Computed values

lutetium iron silicide LuFeSi in P4/nmm by DFT (r2SCAN) -> volume 16.5 Å³ per atom
Sn3Si3N8 in C2, +1.5% uniaxial strain along [001], other dimensions held by DFT-PBEsol -> energy relative to the unstrained cell 1.855 meV/atom, uniaxial stress, positive in tension 3.544 GPa
GaAl5P4As2 in Cm by DFT (r2SCAN) -> volume 21.2 Å³ per atom
Co2Cu7 intermetallic in P-31m by MACE-MPA-0 (machine-learned potential) -> formation energy 0.09 eV per atom
V6AlGa intermetallic in P-4m2, -1.5% biaxial strain in the (001) plane, other dimensions held by DFT (r2SCAN) -> magnetic moment 0.37 μB per atom
indium scandium nitride InScN2 in P-3m1, P-3m1 order with 25% unlike pairs by DFT (r2SCAN) -> volume 14.2 Å³ per atom
titanium vanadium silicide Ti2VSi3 in Amm2 by LAK -> density of states within about 0.2 eV of the Fermi level 0.516 states/eV per atom
Rh5Al3 intermetallic in Cmmm, +1% biaxial strain in the (001) plane, other dimensions held by DFT (r2SCAN) -> mean distance to the nearest neighbour 2.575 Å, shortest distance from Al to its first shell of neighbours 2.506 Å, longest distance from Al to its first shell of neighbours 3.240 Å
CoCu4Al2 intermetallic in R-3m by DFT (r2SCAN) -> magnetic moment 0.15 μB per atom
barium strontium silver phosphide BaSrAgP in F-43m by DFT-PBEsol (remark: doubtful) -> mean electronic relative permittivity 29.79, long-wavelength refractive index (mean over directions) 5.458
barium iridium rhodium oxide BaIrRhO6 in P-31m by DFT-PBEsol -> density of states within about 0.4 eV of the Fermi level 0.644 states/eV per atom, spin polarisation near the Fermi level -0.18 %, largest spin moment on one atom 0.027 μB, energy relative to the P312 order 16.52 meV/atom
Ta5Mn4Ni intermetallic in P4/mmm, at 4 GPa by r2SCAN-L -> theoretical band gap 0.00 eV
MnAl2Ge in Cmcm, spins alternating (100) planes by DFT (r2SCAN) -> density of states within about 0.4 eV of the Fermi level 0.287 states/eV per atom, largest spin moment on one atom 2.194 μB, energy relative to the ferromagnetic start -112.3 meV per Mn atom
HfTaZr intermetallic in I4mm by DFT (r2SCAN) -> volume 21.0 Å³ per atom
calcium lanthanum platinum silicide CaLaPt2Si4 in Amm2 by optB88-vdW -> density of states within about 0.2 eV of the Fermi level 0.416 states/eV per atom
TiMo8 intermetallic in I4/mmm by DFT (r2SCAN) -> elastic constant C33 462.0 GPa, elastic constant C44 93.76 GPa, Poisson's ratio (Hill average) 0.303, longitudinal speed of sound in a polycrystal 6.473 km/s, transverse speed of sound in a polycrystal 3.440 km/s, elastic Debye temperature 457.6 K
Zn4O3S in I-42m, -0.8% uniaxial strain along [110] by DFT-PBEsol -> hole mass (harmonic mean over directions) 0.431 m_e, energy relative to the unstrained cell 0.302 meV/atom, uniaxial stress, positive in tension -0.835 GPa
PdAu2In intermetallic in P3m1, -0.75% uniaxial strain along [11-20] by DFT-PBEsol -> theoretical band gap 0.00 eV
TaWMo2Co12 intermetallic in P-6m2, +1% biaxial strain in the (0001) plane by MACE-MPA-0 (machine-learned potential) -> volume 11.9 Å³ per atom
Nb5Ni intermetallic in Cmmm, +2% uniaxial strain along [001] by DFT (r2SCAN) -> longest distance from Nb to its first shell of neighbours 3.365 Å, mean transverse strain -0.679 %
MoB in I41/amd by DFT-PBEsol -> bulk modulus 329 GPa; vs expt.: bulk modulus 311 GPa (powder, angle-dispersive X-ray diffraction in a diamond anvil cell)
Zr2Pt3 intermetallic in I4/mmm by PET-MAD-S 1.6 (machine-learned potential) -> shear modulus (Hill average) 50.26 GPa, Young's modulus (Hill average) 135.3 GPa, Poisson's ratio (Hill average) 0.346, longitudinal speed of sound in a polycrystal 3.898 km/s, transverse speed of sound in a polycrystal 1.891 km/s, elastic Debye temperature 240.8 K
C12H18Cd2Cl4N6Se2 in P-1 by r2SCAN+D3(BJ) -> density 2.390 g/cm³, mean distance to the nearest neighbour 1.348 Å, lattice constant a 7.672 Å, lattice constant b 8.682 Å, lattice constant c 8.779 Å, mean distance from the Se site to its first shell of neighbours 1.852 Å
lutetium platinum germanide LuPt3Ge in P4mm by hybrid DFT (HSE06) (remark: without LO-TO splitting) -> highest zone-center phonon 303 cm⁻¹